{"compound": "Ga₃As₂Sb", "space_group": "Cm", "method": "DFT (PBE)", "V/N [Å3/atom]": 26}
{"compound": "CaAgCoAs2", "space_group": "I-4m2", "method": "DFT (PBE)", "V/N [Å3/atom]": 19}
{"compound": "Hf₂TiCN₂", "space_group": "I4mm", "system": "-0.5% (001) biaxial strain", "method": "MACE-MPA-0 (machine-learned potential)", "V/N [Å3/atom]": 11}
{"compound": "Mg₆As₃P", "space_group": "R-3m", "method": "DFT (PBEsol)", "V/N [Å3/atom]": 23}
{"compound": "Pt₂CuAl₅", "space_group": "Pm", "method": "rSCAN", "V/N [Å3/atom]": 15}
{"compound": "Ba2FeTaO6", "space_group": "P4/mmm", "system": "-4.5% uniaxial strain along [110]", "method": "CHGNet 0.3.0 (machine-learned potential)", "remark": "not the ground state", "V/N [Å3/atom]": 14}
{"compound": "Na₂FBr", "space_group": "P4/mmm", "method": "DFT-LDA", "V/N [Å3/atom]": 19}
{"compound": "Ca2SiCO6", "space_group": "R32", "system": "+2.4% biaxial strain in the (0001) plane", "method": "SevenNet-l3i5 (machine-learned potential)", "V/N [Å3/atom]": 14}
{"compound": "MgO", "space_group": "R-3m", "expt.": "MgO (Fm-3m): volume = 9.35 Å³/atom (300 K, diffraction)", "method": "DFT (PBE)", "V/N [Å3/atom]": 10}
{"compound": "CsGeI2Br", "space_group": "Pmmm", "system": "at 2 GPa", "method": "PET-OMAD-S (machine-learned potential)", "V/N [Å3/atom]": 34}
{"compound": "β-Ti", "system": "under 10 GPa pressure", "expt.": "Ti (Im-3m) at ambient pressure: volume = 17.68 Å³/atom (298 K, diffraction)", "method": "EAM (force field)", "V/N [Å3/atom]": 16}
{"compound": "Pt4SiGe3", "space_group": "Pm", "system": "+2% biaxial strain in the (100) plane", "method": "PET-OMAD-S (machine-learned potential)", "V/N [Å3/atom]": 16}
{"compound": "Ga₃RuC₄", "space_group": "Immm", "method": "r2SCAN meta-GGA", "V/N [Å3/atom]": 12}
{"compound": "Zn₂SSe", "space_group": "P3m1", "system": "+0.5% (0001) biaxial strain", "method": "PBE+U", "V/N [Å3/atom]": 22}
{"compound": "Fe₆PtPd₅", "space_group": "P4/mmm", "system": "uniaxial [100] strain of -1.6%", "method": "MACE-MPA-0 (machine-learned potential)", "V/N [Å3/atom]": 14}
{"compound": "TiWRuCu", "space_group": "P4mm", "method": "DFT (PBEsol)", "V/N [Å3/atom]": 14}